DFT results

[B3LYP] HP3-SiS₂: volume = 23.9 Å^3/atom; vs expt.: volume 21.34 Å³/atom (diffraction)
[r2SCAN meta-GGA] Ba₃GeO₄ (Pnma): volume = 19.8 Å^3/atom
[r2SCAN+U] pyroxene SrMnGe₂O₆: volume = 13.1 Å^3/atom
[r2SCAN+rVV10] Ag2CdSiTe2Se2 (C2): volume = 27.9 Å^3/atom
[r2SCAN meta-GGA] Y4Mg3Sn (R-3m): volume = 26.9 Å^3/atom
[HSE06 hybrid DFT] LaWBO₆ (P2₁): volume = 12.8 Å^3/atom
[r2SCAN meta-GGA] Sr₄BiO₇ (P2₁): volume = 16.2 Å^3/atom
[r2SCAN meta-GGA] Ca₆Au (P2₁/m): volume = 37.8 Å^3/atom
[r2SCAN meta-GGA] Ba5Cr5O14 (P-3m1): volume = 14.2 Å^3/atom
[r2SCAN meta-GGA] Ag₂BeSnS₄ (I-42m): volume = 21.1 Å^3/atom
[HSE06 hybrid DFT] CuAu-ordered AgInSe₂: volume = 28.2 Å^3/atom; vs expt.: AgInSe2 (I-42d): volume 27.27 Å³/atom (diffraction)
[r2SCAN meta-GGA] SmPdGa (Pnma): volume = 20.3 Å^3/atom
[r2SCAN meta-GGA] Sr₃CaO₄ (I4/mmm): volume = 16.4 Å^3/atom
[r2SCAN meta-GGA] Ba4Bi2O (I4mm): volume = 37.9 Å^3/atom
[r2SCAN+U] Rb₂CrO₃ (Cmcm): volume = 19.9 Å^3/atom
[r2SCANh] Na2W2O7 (Cmc21): volume = 12.5 Å^3/atom; vs expt.: Na2W2O7 (Cmce): volume 14.36 Å³/atom (diffraction)
[r2SCAN+rVV10] Ba₃Sb₂S₇ (C2/c): volume = 28.9 Å^3/atom
[r2SCAN meta-GGA] Sc₂HfO₅ (Cmc2₁): volume = 13.4 Å^3/atom
[r2SCAN meta-GGA] MnPt₃ (I4/mmm): volume = 15.0 Å^3/atom; vs expt.: MnPt3 (Pm-3m): volume 14.83 Å³/atom (diffraction)
[r2SCAN+rVV10] BaMgTe₂ (Pnma): volume = 34.8 Å^3/atom
[HSE06+D3] Bi₂GeS₄ (R-3m): volume = 23.1 Å^3/atom
[r2SCAN meta-GGA] ScHf₆N (C2/c): volume = 20.1 Å^3/atom
[r2SCAN meta-GGA] SrNiAl4 (Pmma): volume = 19.1 Å^3/atom
[r2SCAN meta-GGA] GeSiO₄ (P3₁21): volume = 13.0 Å^3/atom
[r2SCAN meta-GGA] Ca₂BiF (P4/nmm): volume = 26.0 Å^3/atom
[r2SCAN meta-GGA] Ba₂YAlTe₅ (Cmc2₁): volume = 36.4 Å^3/atom
[r2SCAN meta-GGA] LiGeSbTe₃ (Imm2): volume = 28.1 Å^3/atom
[r2SCAN meta-GGA] Sc₂Ti₂O₇ (C2/m): volume = 13.1 Å^3/atom
[r2SCAN meta-GGA] orthorhombic ZnSnN2 (Pna21): volume = 13.5 Å^3/atom
[r2SCAN meta-GGA] Th₅BS₄ (I4/m): volume = 23.4 Å^3/atom
[r2SCAN meta-GGA] Th₃Pt (Cmcm): volume = 28.9 Å^3/atom
[r2SCAN meta-GGA] Cu₂WO₅ (C2/m): volume = 13.4 Å^3/atom